Simulation summary

r2SCAN+D4 predicts that BeHgZnS$_3$ [Imm2] (+1.5% (100) biaxial strain, out-of-plane dimension fixed) (remark: without LO-TO splitting) has a highest Γ-point phonon frequency of 532 cm-1.

AFQMC gives BSe [R-3m] a cohesive energy per atom of 4.577 eV atom⁻¹.

r2SCAN gives MnAlH$_6$ [R-3] (remark: doubtful: it relaxed to a cell whose proportions differ from the given one's by over 8%) a magnetic moment per atom of 0.50 μ_B/atom.

optPBE-vdW gives RbCaAs [P4/nmm] a V/N of 35.3 Å3/atom.

MACE-MPA-0 (machine-learned potential) gives LiZnPSe$_4$ [I-4] a V/N of 26.1 Å3/atom.

r2SCAN predicts that HfTi$_2$C$_3$ [P3m1] (remark: doubtful) has a directionally averaged hole effective mass (harmonic mean) of 0.912 m₀.

r2SCAN+D3(BJ)-ATM+SOC predicts that Ta2Nb2AsN3 [Pmm2] (remark: doubtful: it includes the strain energy of another functional's geometry) has a ΔH$_f$ of -0.94 eV atom⁻¹.

Experiment gives ScTe (P63/mmc) a volume of 24.71 Å³/atom (293 K, diffraction). PBEsol predicts that ScTe [P-6m2] has a V/N of 24.4 Å3/atom.

HSE06 gives Ru2CuAl3 [Amm2] (remark: without LO-TO splitting) a highest Γ-point phonon frequency of 472 cm-1.

PBEsol predicts that FrCsTiCl6 [F-43m] has a theoretical band-gap energy of 2.27 eV.

r2SCAN predicts that HfTiN$_2$O [I4mm] (under biaxial strain of +0.8% in the (110) plane) has an elastic strain energy of 2.379 meV/atom and an average in-plane stress (σ$_{xx}$ + σ$_{yy}$)/2 (tensile > 0) of 3.016 GPa.

GFN1-xTB (tight binding) predicts that Ti7TaC4 [R3m] has a minimum optical phonon frequency ω$_{min}$ at the Γ point (imaginary modes negative) of 149.0 cm-1.

AM05 gives NaYO$_2$ [P6$_3$/mmc] a direction-averaged optical dielectric constant of 3.583, a long-wavelength refractive index n$_∞$ averaged over polarisation directions of 1.893 and a refractive index difference n$_e$ − n$_o$ of -0.236.

r2SCAN predicts that TiAl2 [Cmcm] (on the lattice of MoAl2) has a mean nearest-neighbor separation of 2.605 angstrom and a mean distance between the titanium site and the 12 closest atoms of 2.784 angstrom.

HSE12 gives Li$_2$CdIn [F-43m] a N(E) within ~0.2 eV of E$_F$ of 0.217 states/eV per atom and a mean Fermi speed of 13.01 10⁵ m/s.

PBEsol predicts that YIn2Cu3O6 [C2/m] (remark: doubtful) has a direction-averaged optical dielectric constant of 5.413 and a long-wavelength refractive index n$_∞$ averaged over polarisation directions of 2.327.

HSE03 gives TiAs [P63/mmc] (at 7.5 GPa) a N(E) within ~0.2 eV of E$_F$ of 0.317 states/eV per atom.

SevenNet-l3i5+D3(BJ) (machine-learned potential) predicts that PbTa$_2$O$_6$ [P4/mmm] (under uniaxial strain of +0.75% in the [001] direction) has an elastic strain energy of 0.702 meV/atom and a stress along the uniaxial loading direction (positive for tension) of 2.098 GPa.

HSE06 predicts that Rb$_2$K$_2$Sr$_3$CaSb$_4$ [Fmm2] has a theoretical band-gap energy of 1.82 eV.

Experimentally, unstrained Li2O (Fm-3m) has an optical gap of 6.6 eV (optical absorption). LC-ωPBE predicts that anticotunnite Li$_2$O (under uniaxial strain of -0.8% in the [100] direction) has a theoretical band-gap energy of 13.24 eV.

In the lab, unstrained LiNbO3 (R3c) shows an electronic permittivity of 4.5 (single crystal, at 1060 nm, square of refractive index at 1.06 um), a refractive index of 2.272 (single crystal, at 700 nm) and a size of the birefringence of 0.09 (single crystal, at 589 nm). PBEsol gives trigonal LiNbO$_3$ (under biaxial strain of -2% in the (0001) plane) a minimum optical phonon frequency ω$_{min}$ at the Γ point (imaginary modes negative) of 156.9 cm-1, a direction-averaged optical dielectric constant of 5.475, a long-wavelength refractive index n$_∞$ averaged over polarisation directions of 2.340 and a refractive index difference n$_e$ − n$_o$ of -0.012.

PBEsol predicts that V$_2$S$_3$ [R-3c] (under 4 GPa) has a N(E) within ~0.2 eV of E$_F$ of 0.433 states/eV per atom.

PBEsol predicts that CaZn$_7$O$_8$ [P3m1] (under biaxial strain of +1.5% in the (10-10) plane) has a minimum optical phonon frequency ω$_{min}$ at the Γ point (imaginary modes negative) of 82.67 cm-1.

LDA (VWN) predicts that RhPt$_2$Al$_2$ [P-3m1] has a N(E) within ~0.2 eV of E$_F$ of 0.219 states/eV per atom.